Calculations on the (021) Mn3B surface (Cmcm, no. 63) with r²SCAN yield a surface energy of 2.2 J/m2. Measurements on NiTiO3 (R-3) find a volume of 10.11 Å³/atom (diffraction). With HSE06, we obtain for ilmenite nickel(II) titanate a volume of 10 Å³/atom. With r2SCAN+rVV10, we obtain for InAl2As3 (Cc) a theoretical least direct gap of 1.74 eV. Calculations on Lu3Ni25 (P3m1, no. 156) with r²SCAN yield a density of 9.69 g/cm³, an energy above competing phases of 40 meV/atom, a cohesive energy of 4.77 eV/atom and a states at Fermi level of 1.05 per eV per atom. With r2SCAN+rVV10, we obtain for the (01-12) KIn3Cl4 surface (R3m, no. 160) a surface energy of 0.3 J/m2. With r2SCAN+rVV10, we obtain for BiHf3Si3BO16 (P-4m2, no. 115) a net magnetic moment of 0.0 μB/atom. With r2SCAN+U, we obtain for Ba2ZnNiO5 (Pmc21) a formation energy of -2.0 eV/atom. Calculations on NiHfO4 (P2/c, no. 13) with r²SCAN yield a formation energy of -2.2 eV/atom. With r²SCAN, we obtain for CsTb3Ni2Cu6Si6As2 (P-4m2, no. 115) a density of 6.80 g/cm³ and a states at Fermi level of 0.402 per eV per atom. Calculations on NiGe2 (Fm-3m) with r²SCAN yield a bulk modulus of 122 GPa. Calculations on the (211) yttrium zirconate pyrochlore surface with r²SCAN yield a surface energy of 1.7 J/m2. Measurements on MgTa2O6 (P42/mnm) find an optical gap of 4.28 eV (at an unstated temperature, from the absorption edge in transmission, on a single crystal). Calculations on MgTa2O6 (Pbcn) with HSE06 yield a theoretical band gap of 4.9 eV. With r²SCAN, we obtain for Sc2Zr3C4Cl2 (P-3m1, no. 164) a net magnetic moment of 0.0 μB/atom. Calculations on Zn6Al10B (P-3m1, no. 164) with r²SCAN yield a formation energy of 0.0 eV/atom. With r²SCAN, we obtain for Cd5Al6O14 (Cmc2_1, no. 36) a volume of 12 Å³/atom. Calculations on Ca23SnW7PoO48 (P-1) with r²SCAN yield a shear modulus of 68 GPa and a Young's modulus of 173 GPa. Calculations on LiLuO2 (I41/amd) with r²SCAN yield a shear modulus of 66 GPa and a Young's modulus of 165 GPa. Calculations on Fe8Co16BeSn7 (Fm-3m, no. 225) with r²SCAN yield a density of 9.03 g/cm³, an energy above competing phases of 65 meV/atom, a cohesive energy of 4.42 eV/atom and a states at Fermi level of 0.17 per eV per atom. Calculations on the (110) RePt4 surface (I4/m, no. 87) with r²SCAN yield a surface energy of 2.4 J/m2. Calculations on MgBe2(PO4)2 (P2_1/c, no. 14) with HSE06 yield a theoretical band gap of 7.6 eV. Calculations on Cd3AsTe2 (Cmc2_1, no. 36) with r2SCAN+rVV10 yield a net magnetic moment of 0.0 μB/atom. With RPBE, we obtain for the (001) TiPt5Si surface (P4/mmm, no. 123) (remark: on (001), nearest to Pt and Si) a barrier to splitting gaseous CO2 in RPBE of 0.66 eV and a transition-state energy for splitting CO2 in RPBE of 0.66 eV. Calculations on Y4Bi4AuRhSn6O28 (P2, no. 3) with r2SCANh yield a volume of 13 Å³/atom. Calculations on MgCdZn2S4 (Pmm2) with HSE06 yield a theoretical band gap of 3.1 eV.